Calculations on Sc₆RuTe₂ (#189) with DFT (r2SCAN) yield an energy of formation of -0.8 eV/atom.
Calculations on Ga4Se3S (P63mc) with HSE06+D3 yield a volume of 23 Å³/atom.
Calculations on terbium vanadate (TbVO₄) (#88) with DFT (r2SCAN) yield a volume of 12 Å³/atom. As measured, TbVO4 (I41/amd) has a volume of 13.44 Å³/atom (diffraction).
With DFT (PBEsol), we obtain for Sc₂TiCo₅B₂ (#127) a shear modulus of 116 GPa and a Young's modulus of 293 GPa.
Calculations on Cs₂ThTe₃ (#12) with r2SCAN+rVV10 yield an elongation of the equilibrium shape of 1, a flatness of the equilibrium shape of 1.054, a share of the equilibrium shape on its main form of face of 41 %, a mean surface energy of the equilibrium shape of 0.34 J/m², a formation energy of a 5 nm particle of -1.339 eV per atom and a sphericity of the equilibrium shape of 0.90.
With the study of a defect in DD-RSH-CAM (with r2SCAN+rVV10's lattice and size correction), we obtain for an As_In center in ordered In₀.₈₇₅Al₀.₁₂₅As (#216) a defect's deepest level by DD-RSH-CAM, from the nearer band edge of 0.28 eV.
With DFT (r2SCAN), we obtain for CaGaGe (#194) an energy of formation of -0.6 eV/atom.
With hybrid DFT (HSE06), we obtain for Rb₃KCdCl₆ (#167) a calculated band gap of 5.5 eV.
Calculations on CuSn₁₂Si₁₆As₃ (#1) with hybrid DFT (HSE06) yield a calculated band gap of 0.2 eV.
With HSE06 with spin-orbit coupling where it matters, at 300 K, we obtain for Ca₄HfN₄ (#2) a density-of-states mass of the holes in HSE06 of 2.98 mₑ.
With RPBE against the same mixture relaxed again, we obtain for Pd₅Sn₂ (#72) (compare: mixture) an energy in RPBE above the mixture of its competing phases of 18 meV per atom.
With hybrid DFT (HSE06), we obtain for a V_O× center in thorium silicate (ThSiO₄) (#141) a change of the net moment by a vacancy of 0.00 μB.
Calculations on N₁₆PoS₁₅F₄₈ (#8) with HSE06+D3 yield a calculated band gap of 2.5 eV.
Calculations on interstitial Na in BaTiO3 (Amm2) with r2SCAN, against HSE06's band edges (remark: with a trapped carrier that spread in a larger cell) yield a defect's donor level, below the conduction-band bottom of 0.11 eV and a defect's deepest level, from the nearer band edge of 0.11 eV.
With DFT (r2SCAN), we obtain for Pd2Cu5Al (Pbam) a shear modulus of 65 GPa and a Young's modulus of 172 GPa.
Calculations on Mn₂₄Fe₅ (#42) with DFT (r2SCAN) yield a density of 6.69 g/cm³, an energy above competing phases of 120 meV/atom, a cohesive energy of 3.36 eV/atom and a states at Fermi level of 0.82 per eV per atom.
Calculations on AlSiSe (#166) with r2SCAN+rVV10 yield a bulk modulus of 40 GPa.
Calculations on the (112) surface of ScNiP (Pnma) (no spin) with DFT (PBEsol) yield a work function of 3.9 eV.
With DFT (r2SCAN), we obtain for V6FeAl (Pm-3) an energy of formation of -0.1 eV/atom.
Calculations on Na₂Sb₄O₁₁ (#167) with an optimally tuned hybrid with spin-orbit coupling yield a calculated band gap of 3.6 eV.
Calculations on CoNiAs₂ (#164) with DFT (PBEsol) yield an energy of formation of -0.3 eV/atom.
Calculations on KMgSb (#129) with r2SCAN+rVV10 yield a volume of 31 Å³/atom. When it is measured, the volume is 31.65 Å³/atom (diffraction).
Calculations on jeppeite (potassium hexatitanate) with DFT (r2SCAN) yield a depth of the self-trapped hole's level of 1.56 eV and a hole self-trapping energy of 0.552 eV.
With DFT (r2SCAN), we obtain for Hf₂OsRh (#225) a bulk modulus of 212 GPa.